DFT results

When tetragonal LaVO4 (-1% uniaxial strain parallel to [100]) is calculated with r²SCAN, the unit-cell parameter c is 6.566 Å, the density is 4.654 g cm⁻³, the average distance from each atom to its closest neighbor is 1.836 Å, the smallest first-neighbour distance of oxygen is 1.714 Å, the longest O bond length in the first coordination shell is 1.716 Å and the average strain perpendicular to the loading direction is 0.171 %. In experiments on unstrained LaVO4 (I41/amd), a = 7.458, c = 6.542 Å (X-ray diffraction).
When rutile TaO2 (+0.75% uniaxial strain parallel to [100]) is calculated with r²SCAN, the unit-cell parameter c is 2.849 Å, the density is 10.01 g cm⁻³, the average distance from each atom to its closest neighbor is 2.003 Å, the smallest first-neighbour distance of oxygen is 2.003 Å, the longest O bond length in the first coordination shell is 2.082 Å and the average strain perpendicular to the loading direction is -0.307 %. When unstrained TaO2 (rutile, P42/mnm) is measured, a = 4.71, c = 3.06 Å. When unstrained TaO2 (tetragonal, P42/mnm) is measured, the density is 10 g/cm³ (298 K).
When Mg3SnSe2Te2 (space group R3m, #160) (-2.4% equibiaxial strain in (11-20)) is calculated with r²SCAN, the unit-cell parameter c is 39.85 Å, the density is 5.166 g cm⁻³, the average distance from each atom to its closest neighbor is 2.804 Å, the smallest first-neighbour distance of tellurium is 2.864 Å, the longest Te bond length in the first coordination shell is 3.094 Å and the out-of-plane strain ε_⊥ for the (11-20) orientation is 1.913 %.
When SeO2 (space group P42/mbc) (-3.6% uniaxial strain along [100]) is calculated with r²SCAN+D3(BJ), the unit-cell parameter c is 5.072 Å, the density is 4.291 g cm⁻³, the average distance from each atom to its closest neighbor is 1.694 Å, the smallest first-neighbour distance of oxygen is 1.637 Å, the longest O bond length in the first coordination shell is 1.810 Å and the average strain perpendicular to the loading direction is 1.178 %. In the lab, unstrained SeO2 (downeyite, P42/mbc) shows a density of 4.15 g/cm³. In the lab, unstrained SeO2 (tetragonal, P42/mbc) shows a = 8.35, c = 5.05 Å.
We ran r²SCAN on V5Se4 (space group I4/m, #87) (+1.5% uniaxial strain parallel to [100]) and found that its unit-cell parameter c is 3.330 Å, its density is 6.567 g cm⁻³, its average distance from each atom to its closest neighbor is 2.490 Å, its smallest first-neighbour distance of selenium is 2.464 Å, its longest Se bond length in the first coordination shell is 2.651 Å and its average strain perpendicular to the loading direction is -0.499 %.
We ran r²SCAN on 2H-YCuO2 (space group P6_3/mmc, #194) (+2.4% equibiaxial strain in (10-10)) and found that its unit-cell parameter c is 11.64 Å, its density is 4.856 g cm⁻³, its average distance from each atom to its closest neighbor is 1.954 Å, its smallest first-neighbour distance of copper is 1.845 Å, its longest Cu bond length in the first coordination shell is 1.845 Å and its out-of-plane strain ε_⊥ for the (10-10) orientation is -1.988 %. When unstrained YCuO2 (P63/mmc) is measured, a = 3.522, c = 11.42 Å (powder).
When NaZn4As3 (space group R-3m, #166) (-1.6% uniaxial strain parallel to [11-20]) is calculated with HSE, the unit-cell parameter c is 33.07 Å, the density is 5.179 g cm⁻³, the average distance from each atom to its closest neighbor is 2.546 Å, the smallest first-neighbour distance of zinc is 2.438 Å, the longest Zn bond length in the first coordination shell is 2.637 Å and the average strain perpendicular to the loading direction is 0.407 %. As measured, unstrained NaZn4As3 (R-3m) has a = 4.169, c = 32.86 Å (200 K, diffraction).
When MnTe (space group P63/mmc) is calculated with GGA-PBEsol (remark: doubtful), the unit-cell parameter c is 6.238 Å. Measurements on MnTe (P63/mmc) find a = 4.12, c = 6.69 Å (NiAs type).
When OsSn2 (space group I4/mcm, #140) (+1.5% uniaxial strain parallel to [100]) is calculated with r²SCAN, the unit-cell parameter c is 5.717 Å, the density is 11.88 g cm⁻³, the average distance from each atom to its closest neighbor is 2.813 Å, the smallest first-neighbour distance of osmium is 2.813 Å, the longest Os bond length in the first coordination shell is 2.861 Å and the average strain perpendicular to the loading direction is -0.407 %.
When ScNiCr2O6 (space group R3) (-3.6% uniaxial strain along [11-20]) is calculated with r²SCAN, the unit-cell parameter c is 13.68 Å, the density is 5.096 g cm⁻³, the average distance from each atom to its closest neighbor is 1.929 Å, the smallest first-neighbour distance of scandium is 2.008 Å, the longest Sc bond length in the first coordination shell is 2.281 Å and the average strain perpendicular to the loading direction is 1.358 %.
When CrPd6In (space group P4/mmm) (+1.5% uniaxial strain along [100]) is calculated with GGA-PBEsol, the unit-cell parameter c is 7.790 Å, the density is 11.20 g cm⁻³, the average distance from each atom to its closest neighbor is 2.705 Å, the smallest first-neighbour distance of chromium is 2.680 Å, the longest Cr bond length in the first coordination shell is 2.769 Å and the average strain perpendicular to the loading direction is -0.604 %.
We ran r²SCAN on CuGePSe (space group R3m) (-0.75% biaxial strain in the (10-10) plane) and found that its unit-cell parameter c is 18.91 Å, its density is 5.065 g cm⁻³, its average distance from each atom to its closest neighbor is 2.273 Å, its smallest first-neighbour distance of germanium is 2.351 Å, its longest Ge bond length in the first coordination shell is 2.422 Å and its out-of-plane strain ε_⊥ for the (10-10) orientation is 0.719 %.
We ran r²SCAN on Hf4Ru2NiGa (space group R-3m, #166) (remark: doubtful) and found that its unit-cell parameter c is 22.47 Å.
We ran GGA-PBEsol on RbAmO2F2 (space group R-3m, #166) (+0.75% equibiaxial strain in (11-20)) and found that its unit-cell parameter c is 19.93 Å, its density is 6.418 g cm⁻³, its average distance from each atom to its closest neighbor is 2.208 Å, its smallest first-neighbour distance of rubidium is 2.861 Å, its longest Rb bond length in the first coordination shell is 3.080 Å and its out-of-plane strain ε_⊥ for the (11-20) orientation is -0.619 %.
We ran HSE06+D3 on cinnabar (HgS) (-1.5% equibiaxial strain in (11-20)) and found that its unit-cell parameter c is 9.475 Å, its density is 7.769 g cm⁻³, its average distance from each atom to its closest neighbor is 2.368 Å, its smallest first-neighbour distance of mercury is 2.368 Å and its out-of-plane strain ε_⊥ for the (11-20) orientation is 0.817 %. Experimentally, unstrained HgS (cinnabar, P3121) has a = 4.15, c = 9.5 Å. Experimentally, unstrained HgS (trigonal, red, P3121) has a density of 8.1 g/cm³ (293 K).
We ran GGA-PBEsol on UNi2Ge2 (space group I4/mmm, #139) (+3% equibiaxial strain in (100)) and found that its unit-cell parameter c is 9.879 Å, its density is 10.56 g cm⁻³, its average distance from each atom to its closest neighbor is 2.488 Å, its smallest first-neighbour distance of germanium is 2.346 Å, its longest Ge bond length in the first coordination shell is 2.482 Å and its out-of-plane strain ε_⊥ for the (100) orientation is -3.557 %. Experimentally, unstrained UNi2Ge2 (I4/mmm) has a = 4.106, c = 9.464 Å (diffraction).